Q: What does DFT-HSE06 give for TiV4O8 (C2/m) (on the lattice of Al4TiO8)?
A: The computed band gap is 1.8 eV.

Q: What does DFT-PBEsol give for CsRbTlInO4 (P2/m)?
A: The computed band gap is 1.3 eV.

Q: What does DFT-r2SCAN give for Mg2Ru2P (P4/mbm)?
A: The computed band gap is 0.0 eV.

Task: estimate the HISS result for NbTiZr2N4 (P3m1).
Answer: computed band gap 0.0 eV

When Si3N4 (Fd-3m) is measured, the band gap is 4.85 eV (powder, soft X-ray emission and absorption).
Task: estimate the sX-LDA result for gamma-Si3N4 (Fd-3m).
Answer: computed band gap 4.6 eV

Q: What does r²SCAN0 give for Tl3Y3S3TeSe2 (Cm)?
A: The computed band gap is 2.7 eV.

Task: estimate the LDA (VWN) result for AlCuPtRu (Pmmm).
Answer: computed band gap 0.0 eV

Q: What does vdW-DF-cx give for Cs2VOF5 (I4mm)?
A: The computed band gap is 2.9 eV.

Q: What does DFT-HSE06 give for AuHf (P4/nmm) (on the lattice of TaAu)?
A: The computed band gap is 0.0 eV.

Q: What does HISS+SOC give for Pt3Pd (Cmmm)?
A: The computed band gap is 0.0 eV.

Task: estimate the DFT-HSE06 result for L12 ZrRh3 (Pm-3m) (+3.6% biaxial strain in the (111) plane).
Answer: computed band gap 0.0 eV

Experiment gives ZnHOF (Pna21) an optical gap of 3.6 eV (298 K, direct transition assumed in Tauc analysis, UV-Vis Tauc plot).
Task: estimate the GW (G₀W₀@r²SCAN) result for ZnHOF (R3m) (started as R3m).
Answer: computed band gap 6.2 eV

In the lab, Zn3CdSe4 (alloy, F-43m) shows a band gap of 2.46 eV (film, 15 K, photoluminescence).
Task: estimate the DFT-HSE06 result for Zn3CdSe4 (P-4m2).
Answer: computed band gap 2.0 eV

Task: estimate the AM05 result for RuZrTe (F-43m).
Answer: computed band gap 1.1 eV

Task: estimate the sX-LDA result for Sb3S2 (I4/mmm).
Answer: computed band gap 0.0 eV

Q: What does HISS+SOC give for CuNbTi2 (Fm-3m) (on the lattice of Ti2NbPd)?
A: The computed band gap is 0.0 eV.